Task: estimate the PET-OMAD-S (machine-learned potential) result for NbW2IrO8 in Cmmm (remark: without LO-TO splitting).
Answer: ω<sub>max</sub>(Γ) 852 cm^-1

Q: What does PBE give for Ti4Fe2B in Fd-3m?
A: The lattice parameter along the a axis is 11.55 Å.

Task: estimate the PET-OMAD-S (machine-learned potential) result for In<sub>3</sub>Ga<sub>3</sub>AsSb<sub>5</sub> in No. 8.
Answer: enthalpy of formation -0.1 eV atom⁻¹

Q: What does PET-OMAD-S (machine-learned potential) give for Hf<sub>2</sub>ZrNbO<sub>8</sub> in No. 25 (-2% (001) biaxial strain)?
A: The atomic volume is 10 Å³ per atom.

Task: estimate the rev-vdW-DF2 result for CuSn<sub>2</sub>GeO<sub>4</sub> in No. 8.
Answer: mean distance d<sub>avg</sub> of the 4 nearest atoms from the Cu site 2.162 Å

Q: What does PBEsol give for HfTi<sub>2</sub>NbO<sub>8</sub> in No. 65 (remark: doubtful)?
A: The electronic density of states near the Fermi level (within about 0.4 eV) is 0.348 states/eV per atom and the spin polarization near the Fermi level is 36.10 %.

Task: estimate the optB86b-vdW result for ordered W<sub>0.25</sub>Mo<sub>0.75</sub>S<sub>1.5</sub>Te<sub>0.5</sub> in No. 44.
Answer: harmonic mean of the directional hole effective masses 2.857 m_e

Q: What does GW (G₀W₀@PBEsol) give for ZrTiO4 in I-4m2 (+1.5% uniaxial strain along [001])?
A: The theoretical minimum direct band gap is 4.157 eV.
Experiment gives unstrained ZrTiO4 (alloy, Pbcn) a band gap of 3.65 eV (diffuse reflectance at room temperature).

Task: estimate the PBE result for GaY3N4 in P-43m.
Answer: atomic volume 17 Å³ per atom

Task: estimate the r2SCAN result for ordered Ga<sub>0.5</sub>Al<sub>0.5</sub>Sb<sub>0.25</sub>P<sub>0.25</sub>As<sub>0.5</sub> in No. 39.
Answer: atomic volume 24 Å³ per atom

Task: estimate the SevenNet-l3i5 (machine-learned potential) result for LiCu<sub>3</sub>Al<sub>4</sub>O<sub>8</sub> in No. 5 (-1% (010) biaxial strain).
Answer: atomic volume 12 Å³ per atom

Q: What does PBE give for ZrSi<sub>3</sub>Ge<sub>4</sub> in No. 156 (remark: doubtful: the gap is so narrow that the bands may be crossed or inverted)?
A: The theoretical energy gap is 0.1 eV.